Calculated properties

compound & space group & case & experimental value & method & remark & result \\
\hline
indium aluminum phosphide (In2AlP3) & P3m1, no. 156 & neutral phosphorus vacancy (V_{P}) (next to 4 In), 24 atoms per supercell & - & DFT (PBEsol) & doubtful: the moment doesn't fit the electron count, so bands are partly filled on this k-mesh & net spin magnetization integrated over the cell 0.721 Bohr magnetons; highest spin magnetic moment among all atomic sites 0.109 Bohr magnetons \\
ordered Ge0.8Si0.2 & C2/m, no. 12 & (100) facet, slab thickness 17.1 Å, H-passivated & - & HSEsol & doubtful: the cell's symmetry or starting geometry may have kept it from a lower structure & E_vac − E_CBM 3.54 eV \\
Sb4AsTe4Br & - & free-standing 2D crystal & - & DFT (r2SCAN) & doubtful & E_vac − E_CBM 4.58 eV \\
TiSbSe2Te2 & Pm, no. 6 & free-standing 2D crystal, 1 monolayer & - & DFT (PBE) & - & theoretical energy gap 0.00 eV \\
tantalum molybdenum selenide (TaMoSe4) & P-6m2, no. 187 & niobium dopant on a tantalum site (Nb_{Ta}), substitution level 1/4 & - & rev-vdW-DF2 & - & a-axis length 3.378 Å; lattice parameter c 12.92 Å; average distance from the impurity site to the 6 nearest atoms 2.597 Å; relative change in volume per atom -0.170 % \\
InB2N3 & - & free-standing 2D crystal & - & PBE+D3(BJ) & - & E_vac − E_CBM 1.69 eV \\
scandium gallium aluminum oxide (Sc2GaAlO6) & R3, no. 146 & neutral antisite aluminum on the scandium sublattice (Al_{Sc}) (site 1 of 2), 40 atoms per supercell & - & DFT (PBE) & - & mean outward displacement of first-shell atoms from the defect site -0.121 Å; largest atomic shift in the host crystal 0.157 Å \\
NbCrS2Se2 & P2/m, no. 10 & free-standing 2D crystal, 1 monolayer & - & rev-vdW-DF2 & - & mean density of states in a window of roughly ±0.2 eV centred on E_F 0.451 states/eV per atom; spin polarization P close to the Fermi level 17.93 %; highest spin magnetic moment among all atomic sites 2.390 Bohr magnetons \\
spinel Ga2MgO4 & - & neutral magnesium vacancy (V_{Mg}), 28-atom host supercell, chemical potentials taken from the elemental phases & - & PBE+D3(BJ) & doubtful: it includes the strain energy of another functional's geometry & defect formation enthalpy ΔH_f 9.15 eV \\
α-CsCl & Pm-3m, no. 221 & (110) facet, film 5.8 angstroms in thickness & bulk CsCl (Pm-3m): band gap 8.3 eV & HSE06@PBE & - & theoretical min. direct gap 5.594 eV \\
C2Si3 & Cm & B substituting for Si (site 2 of 6), 16.7% B & - & PBE+D3(BJ) & doubtful & mean density of states in a window of roughly ±0.4 eV centred on E_F 0.143 states/eV per atom \\
SrPtAs & P63/mmc & (11-20) surface, 4.2 Å film & - & PET-OMAD-S (machine-learned potential) & - & surface energy 0.83 J/m² \\
alpha-PbF2 & Pnma, no. 62 & (010) facet, film 3.9 angstroms in thickness & - & DFT (PBE) & - & ionization energy 6.49 eV \\
Fe4S2TeSe & - & free-standing 2D crystal & - & DFT (PBEsol) & doubtful: the cell and its end members may not have kept one structure & ΔE_mix vs. isostructural 2D Fe2SSe and 2D Fe2STe -0.81 meV/atom \\
AgBiSeTe & R3m, no. 160 & neutral tellurium vacancy (V_{Te}), 28-atom host supercell, chemical potentials taken from the elemental phases & - & MACE-MPA-0 (machine-learned potential) & - & defect formation enthalpy ΔH_f 1.25 eV \\
platinum germanide (PtGe2) & Pnnm, no. 58 & (100) facet, film 5.8 angstroms in thickness & bulk PtGe2 (Pnnm): band gap 0 eV (metallic, no gap) & rSCAN & - & theoretical energy gap 0.00 eV \\
fluorite SrF2 & Fm-3m & (110) surface, 12.0 Å film & - & MS2 & - & E_vac − E_CBM 0.65 eV \\
hafnium platinum sulfide (HfPt2S6) & P-31m, no. 162 & free-standing 2D crystal, 1 monolayer & - & DFT (PBEsol) & - & E_vac − E_CBM 4.57 eV \\
silver palladium manganese arsenide (AgPdMn2As2) & P-4m2, no. 115 & - & - & DFT (PBEsol) & not the ground state & a-axis length 3.849 Å; lattice parameter c 6.496 Å; theoretical density 8.179 g/cc; average nearest-neighbor distance ⟨d_NN⟩ 2.560 Å; shortest interatomic distance d_min 2.480 Å \\
Ti2ZrHfGe2Si6 & C2, no. 5 & - & - & PET-OMat-S (machine-learned potential) & - & cell volume per atom 15.9 A^3/atom \\
copper chromium bromide (CuCrBr4) & P2/m, no. 10 & free-standing 2D crystal, 1 monolayer & - & vdW-DF2 & - & formation enthalpy -0.84 eV/atom \\
PdPtSbBi & P3m1, no. 156 & (11-20) facet, film 4.2 angstroms in thickness & - & MACE-MPA-0 (machine-learned potential) & - & surface energy 0.48 J/m² \\
lead tin sulfide (Pb3SnS4) & P4/mmm, no. 123 & neutral sulfur vacancy (V_{S}) (next to 5 Pb and 1 Sn), 32 atoms per supercell & - & DFT (r2SCAN) & - & theoretical energy separation between the highest filled and lowest empty states 0.000 eV \\
VOTe & Cmmm, no. 65 & (100) facet, film 12.8 angstroms in thickness & - & DFT (r2SCAN) & doubtful: it includes the strain energy of another functional's geometry & surface energy 0.37 J/m² \\